Y3Ni4P4 in Immm | r²SCAN | volume: 15.0 Å³/atom
LaBiO4 in C2/c | r²SCAN | volume: 14.9 Å³/atom
AgZnGaTe3 (silver zinc gallium telluride) in C222_1 | r2SCAN+rVV10 | volume: 29.4 Å³/atom
SrMn2F6 in Pnma | r2SCAN+U | volume: 14.4 Å³/atom
åkermanite (Ca2MgSi2O7) | r²SCAN | volume: 12.7 Å³/atom [expt.: volume = 12.93 Å³/atom (diffraction)]
LaSnO (lanthanum tin oxide) in P4/nmm | HSE | volume: 23.3 Å³/atom
Ir7WN16 (iridium tungsten nitride) in P1 | r²SCAN | volume: 9.3 Å³/atom
wurtz-stannite Ag2CdSiS4 | r2SCANh | volume: 22.2 Å³/atom
Pd3Se4 in R-3m | r²SCAN | volume: 30.1 Å³/atom
BiCuS (bismuth copper sulfide) in Pnma | r2SCAN+rVV10 | volume: 23.4 Å³/atom
TlGaS (thallium gallium sulfide) in P31m | r2SCAN+rVV10 | volume: 23.6 Å³/atom
Tl3GeTe3 in P-1 | r²SCAN | volume: 35.5 Å³/atom